DFT results

At the r2SCAN level, InGaAl2P4 (Pm) shows a conduction-band effective mass of 0.29 m_e.

At the PET-MAD-S 1.6 (machine-learned potential) level, TaTi3Si4 (tantalum titanium silicide) (Pmmm, orthorhombic) (under 3 GPa pressure) shows a volume per atom of 14.4 A^3/atom.

At the PBE level, Al2NP (R3m, rhombohedral) shows a bulk modulus of 111 GPa.

According to PET-MAD-S 1.6 (machine-learned potential), 2H delafossite copper gallium oxide has a lowest zone-center optical phonon frequency (negative if imaginary) of 55.78 cm⁻¹.

According to PBEsol, distorted antiperovskite Ca3NAs has a volume per atom of 20.9 A^3/atom. In experiments on Ca3NAs (Pnma), the volume is 21.45 Å³/atom (diffraction).

At the PET-OMAD-S (machine-learned potential) level, LaSc2S4I (P4/mmm, tetragonal) (uniaxial strain ∥ [100]: -1%) shows a volume per atom of 29.9 A^3/atom.

At the GFN1-xTB (tight binding) level, ordered In0.4Ga0.6N (C2, monoclinic) (uniaxial strain ∥ [010]: -1%) shows a strain energy per atom of 0.357 meV atom⁻¹ and an axial stress under uniaxial loading (tensile positive) of -0.810 GPa.

At the PBE level, In4AlP5 (R3m) shows a volume per atom of 25.2 A^3/atom.